First-principles data

According to LDA, a lead atom occupying an indium lattice site in InSbTe3 (space group P-1) (sublattice concentration 1/6) (remark: doubtful) has a N(E) within ~0.4 eV of EF of 0.308 states/eV per atom. According to RPBE, a silicon atom occupying a gallium lattice site in GaAl3O6 (space group R3) (sublattice concentration 1/4) has a theoretical largest energy gap near the Fermi level of 4.717 eV and a theoretical occupied-unoccupied gap of 0.000 eV. In the lab, GaAl3O6 (alloy, R-3c) shows a band gap of 7.88 eV (film, XPS energy-loss onset). According to GGA-PBE, the (11-20) surface of NiCu (space group P-6m2) (3.7 Å film) has a workfunction of 4.48 eV. According to PBE+D3(BJ), an antimony atom occupying a selenium lattice site (next to 3 W) in TaWSe4 (space group P-6m2) (+0.5% biaxial strain in the (0001) plane, 1/16 doping) has a substitution energy of 1.77 eV. According to PET-OMat-S (machine-learned potential), a neutral Zr interstitial in ZrO2 (space group P42/nmc) (24-atom cell, Zr-rich) has a ΔEf of 3.45 eV. At the GGA-PBEsol level, Hg2MnReO6 (space group Fm-3m) (remark: not the ground state) shows a net spin moment of 0.39 μ_B/atom. According to PBE+D3(BJ), an ultrathin sheet of 1T-tin diselenide (space group P-3m1) (3-layer stack) has a mean nearest-neighbour distance of 2.726 Å, a vertical height h between the lowest and highest atoms of 15.24 Å and an average layer-to-layer distance of 6.024 Å. According to GGA-PBEsol, the (110) surface of fluorite CdF2 (space group Fm-3m) (3.8 Å film) has a theoretical Eg (direct) of 3.361 eV. In the lab, bulk CdF2 (Fm-3m) shows a smallest direct gap of 8.7 eV. At the r²SCAN level, a neutral silicon antisite on the hafnium site (site 3 of 3) in Hf4SnGeSi2O16 (space group P-4m2) (24-atom host supercell, chemical potentials taken from the elemental phases) (remark: doubtful: it includes the strain energy of another functional's geometry) shows a ΔEf of 6.49 eV. At the GGA-PBE level, a gallium atom occupying a zinc lattice site (site 4 of 5) in MnZn5O6 (space group P3m1) (6.67% Ga doping) shows an a of 3.301 Å, a cell parameter along the c axis of 16.05 Å, an average nearest-neighbor distance at the 4-coordinate dopant site of 1.912 Å and a relative change in volume per atom of 0.682 %. According to GGA-PBE, the (100) surface of Mn2SiGe (space group P21) (13.9 Å film) has a N(E) within ~0.2 eV of EF of 0.666 states/eV per atom, a spin polarization near EF of -20.68 % and a largest single-site spin moment (m_max) of 2.914 μ_B. At the GGA-PBEsol level, Nb3WC4 (space group Pm-3m) shows a bulk elastic modulus of 338 GPa. At the MACE-MPA-0 (machine-learned potential) level, the (11-20) surface of Al2CS (space group R3m) (5.2 Å film) shows a specific surface energy of 1.20 J m⁻². At the HSE06@PBE level, the (11-20) face of Ga2AlP2As (space group P3m1) (film thickness 5.9 Å) shows a theoretical electronic band gap of 0.99 eV. At the MACE-MPA-0 (machine-learned potential) level, anti-CdI2-type silver subfluoride shows a volume per atom of 15.4 Å³/atom. In experiments on it, the volume is 14.56 Å³/atom (diffraction). According to GGA-PBE, InGaSe2 (space group C2/m) has an electron effective mass of 0.19 m₀. At the SCAN level, the (11-20) surface of ScAlN2 (space group P3m1) (10.0 Å film) (remark: doubtful: it includes the strain energy of another functional's geometry) shows a specific surface energy of 1.53 J m⁻². At the r²SCAN level, an aluminum atom occupying a zinc lattice site in MgZnO2 (space group R-3m) (sublattice concentration 1/8) shows an a of 3.006 Å, a cell parameter along the c axis of 29.41 Å, an average nearest-neighbor distance at the 6-coordinate dopant site of 1.968 Å and a relative change in volume per atom of 0.835 %. According to GGA-PBEsol, orthorhombic PtSi (space group Pnma) has an a of 5.589 Å, a cell length b of 3.601 Å, a cell parameter along the c axis of 5.942 Å, a density of 12.39 g/cm^3, a mean nearest-neighbour distance of 2.427 Å and a shortest nearest-neighbor distance of 2.427 Å. Measurements on PtSi (Pnma) find a = 5.577 Å (diffraction, on the paper's own axes) and a density of 12.4 g/cm³ (orthorhombic, 298 K). At the optB88-vdW level, the (010) face of La2PtAu (space group Amm2) (film thickness 7.9 Å) shows a workfunction of 2.51 eV. At the PET-MAD-S 1.6 (machine-learned potential) level, the (11-20) surface of TiCu (space group P-6m2) (6.8 Å film) shows a specific surface energy of 1.77 J m⁻². According to GGA-PBE, a zinc atom occupying a silicon lattice site in LaCuSi (space group P63/mmc) (sublattice concentration 1/8) has a N(E) within ~0.4 eV of EF of 0.696 states/eV per atom. According to LDA, a neutral vacancy on the sulfur sublattice (site 4 of 7) in Nb2W2S7Se (space group P3m1) (supercell size: 36 atoms) (remark: doubtful: the average over energy may be far from the value at the Fermi level itself, and can even change the other way) has a N(E) within ~0.4 eV of EF of 0.399 states/eV per atom. According to PET-OMAD-S+D3(BJ) (machine-learned potential), InGaSSe (space group R3m) has a shear modulus (VRH average) of 17.87 GPa, an isotropic Young's modulus in the Voigt–Reuss–Hill (VRH) scheme of 45.64 GPa, an elastic stiffness c11 of 88.01 GPa, an elastic stiffness c12 of 29.73 GPa, an elastic stiffness c13 of 17.25 GPa and an elastic stiffness c33 of 36.36 GPa. At the GGA-PBEsol level, AlB2-type scandium diboride (space group P6/mmm) shows a volume per atom of 9.9 Å³/atom. When ScB2 (P6/mmm) is measured, the volume is 10.08 Å³/atom (diffraction). According to GGA-PBE, a neutral vacancy on the tin sublattice (next to 4 Sn) in Ge2Sn3 (space group C2/m) (supercell size: 30 atoms) has a N(E) within ~0.4 eV of EF of 0.276 states/eV per atom. At the GGA-PBE level, Ag3Cl2Br (space group Immm) shows an a of 4.020 Å, a cell length b of 5.698 Å, a cell parameter along the c axis of 12.04 Å, a density of 5.714 g/cm^3, a mean nearest-neighbour distance of 2.800 Å and a shortest nearest-neighbor distance of 2.776 Å. According to SevenNet-l3i5 (machine-learned potential), an arsenic atom occupying a selenium lattice site (next to 3 Mo) in MoVS2Se2 (space group P3m1) (sublattice concentration 1/8) (remark: doubtful: it includes the strain energy of another functional's geometry) has a substitution energy of 0.85 eV. According to PBE0, AlIn3N4 (space group P-43m) has a theoretical electronic band gap of 2.24 eV. According to BLYP, the (10-10) face of YAl2N3 (space group P-3m1) (film thickness 13.4 Å) has an ionization energy of 1.98 eV. According to HSE06@PBE, a neutral vacancy on the tungsten sublattice in a sheet of WS2 (tungsten disulfide) (supercell size: 36 atoms) has an EA of 5.13 eV. At the LDA level, the (11-20) face of hcp titanium (film thickness 5.9 Å) (remark: doubtful: it includes the strain energy of another functional's geometry) shows a specific surface energy of 2.20 J m⁻². As measured, Ti (P63/mmc) has a mean surface energy of 1.7 J/m².